orthorhombic Pt₃Si(001), 11.0 Å film; hybrid DFT (HSE06); calculated band gap 0.00 eV
B4 MgS(11-20), 10.1 Å film; HSEsol; calculated band gap 4.42 eV
CdGaSbTe (R3m), (11-20) surface, 8.8 Å film; r²SCAN+D3(BJ); calculated band gap 1.37 eV
hexagonal Ti₂PdN (P6₃/mmc, hexagonal); SG4; calculated band gap 0.00 eV
Ru3Rh2CoAl6 (Immm), (001) surface, 18.8 Å film; HSE03; calculated band gap 0.00 eV
tetragonal HfPt₂Cu(100) (I4/mmm, tetragonal), 7.9 Å film; DFT (r2SCAN); calculated band gap 0.00 eV
BeCd3S4 (I-42m), (100) surface, 5.6 Å film; hybrid DFT (HSE06); calculated band gap 1.35 eV
CaMg5P4 (P-3m1), (11-20) surface, 8.4 Å film; DFT-PBEsol; calculated band gap 1.24 eV
hexagonal Ti₄GaC₂S(11-20) (P-6m2, hexagonal), 4.7 Å film; DFT (LDA); calculated band gap 0.00 eV
Te4O4Se3S (Cm); HSE06+D3; calculated band gap 2.16 eV
rhombohedral GaTe (R-3m, rhombohedral); rVV10 (remark: doubtful: it relaxed to a cell whose proportions differ from the given one's by over 8%); calculated band gap 0.00 eV; vs lab value: GaTe (C2/m): band gap = 1.67 eV (optical absorption and photoluminescence)
trigonal YbAl₂Si₂(11-20) (P-3m1, trigonal), 16.5 Å film; hybrid DFT (HSE06); calculated band gap 0.00 eV
rhombohedral Ag₂TcI₆ (R-3, rhombohedral); hybrid DFT (HSE06); calculated band gap 0.00 eV
hexagonal ScCu₂Al₃ (P6/mmm, hexagonal); DFT (LDA); calculated band gap 0.00 eV
Sc2TiZn6 (P6/mmm), (10-10) surface, 19.2 Å film; hybrid DFT (HSE06); calculated band gap 0.00 eV
hexagonal Co₄Ni₃(0001) (P6₃/m, hexagonal), 4.0 Å film; PBEsol+DMFT; calculated band gap 0.00 eV